Task: estimate the r²SCAN result for gold(I) sulfide in #224 (pressurized to 3 GPa).
Answer: theoretical band gap 2.28 eV

Task: estimate the GGA-PBEsol result for ScBi2GaO6 in #146 (lattice parameters set to ScBi2AlO6 values).
Answer: mean distance to the nearest neighbour 2.049 Å and mean distance from the Ga site to its 6 nearest neighbours 1.982 Å

Task: estimate the MS2 result for CrGa4 in #229.
Answer: volume 17.0 Å³/atom

Q: What does r²SCAN give for WMo2C3 in #187?
A: The elastic constant C33 is 926.6 GPa, the elastic constant C44 is 281.1 GPa, the Poisson's ratio (Hill average) is 0.213, the longitudinal speed of sound in a polycrystal is 8.163 km/s, the transverse speed of sound in a polycrystal is 4.928 km/s and the elastic Debye temperature is 743.9 K.

Q: What does MACE-MPA-0 (machine-learned potential) give for VNb2CN2 in #107?
A: The bulk modulus is 271 GPa.

Q: What does LDA give for CuPt-ordered GaAlAs2 in #160 (pressurized to 0.5 GPa)?
A: The lowest optical phonon at the zone centre (negative if imaginary) is 64.42 cm⁻¹.

Q: What does GGA-PBEsol give for a two-dimensional structure of InBiSb4Se6Te3 (ε_biax = +2.4% in plane)?
A: The electron effective mass is 0.24 m_e.

Task: estimate the GGA-PBEsol result for HfZr5N6 in #12 (biaxial ε∥ = +2%, (100) plane).
Answer: theoretical band gap 0.00 eV

Task: estimate the GFN1-xTB (tight binding) result for B3N2P in #44.
Answer: shear modulus (Hill average) 230.3 GPa, Young's modulus (Hill average) 538.7 GPa, Poisson's ratio (Hill average) 0.170, Vickers hardness (empirical estimate) 34.77 GPa and longitudinal speed of sound in a polycrystal 13.35 km/s

Task: estimate the GGA-PBE result for Fe3AsO7 in R3m (no spin).
Answer: lattice constant a 7.971 Å, lattice constant c 6.689 Å, density 4.798 g/cm³ and mean distance to the nearest neighbour 1.784 Å

Q: What does GGA-PBE give for In4AsP3 in Cm (Cm order with 46% unlike pairs)?
A: The volume is 27.1 Å³/atom.

Q: What does MACE-MPA-0 (machine-learned potential) give for ThIrIn in #189?
A: The volume is 22.9 Å³/atom.

Q: What does GGA-PBEsol give for PbMgSeTe in #156 (remark: doubtful: it includes the strain energy of another functional's geometry)?
A: The formation energy is -0.56 eV/atom.

Q: What does HSE06@PBE give for HfZrGe2O8 in #119?
A: The theoretical smallest direct gap is 6.209 eV.

Task: estimate the MACE-MPA-0 (machine-learned potential) result for Sn2SiGeO8 in #71.
Answer: energy relative to the Imm2 order 3.397 meV/atom

Q: What does r²SCAN give for BaSrCuO3 in #44?
A: The density of states within about 0.2 eV of the Fermi level is 0.116 states/eV per atom.

Q: What does GGA-PBEsol give for GeSi7 in #25 (pressurized to 3 GPa)?
A: The longest distance from Ge to its first shell of neighbours is 2.371 Å and the change in volume is -3.040 %.

Q: What does HSE06@PBE give for HfZrO4 in R-3m?
A: The theoretical band gap is 5.45 eV.

Task: estimate the GGA-PBEsol result for PbSi5C2Ge4 in Pm (on the lattice of SnSi5C2Ge4) (remark: doubtful).
Answer: density of states within about 0.4 eV of the Fermi level 0.230 states/eV per atom

Task: estimate the GGA-PBE result for KHAs2O6 in #14.
Answer: shortest distance from O to its first shell of neighbours 1.009 Å and longest distance from O to its first shell of neighbours 1.930 Å

As measured, unstrained AlAs (zinc blende, F-43m) has a highest zone-centre phonon of 363 cm⁻¹ (Raman).
Task: estimate the LDA result for WZ aluminum arsenide (biaxial ε∥ = -3%, (0001) plane) (remark: without LO-TO splitting).
Answer: highest zone-center phonon 379 cm-1

Task: estimate the GFN1-xTB (tight binding) result for GeSi4C5 in #156 (lattice parameters set to SnSi4C5 values) (remark: without LO-TO splitting).
Answer: highest zone-center phonon 742 cm-1

Q: What does r²SCAN give for TiTaSi2 in #25?
A: The density of states within about 0.2 eV of the Fermi level is 0.498 states/eV per atom and the mean Fermi velocity is 5.390 10⁵ m/s.

Task: estimate the PBE+D3(BJ) result for Li2MgSb in #123 (remark: without LO-TO splitting).
Answer: highest zone-center phonon 364 cm-1